DFT results

DFT-HSE06 run on HgCs2GeS4 [C2] finished: calculated bandgap = 3.12 eV
evGW@r²SCAN run on ordered GaP0.2As0.8 [I-4m2] finished: calculated bandgap = 1.84 eV [experiment: GaP0.2As0.8 (alloy, F-43m): band gap = 1.62 eV (300 K)]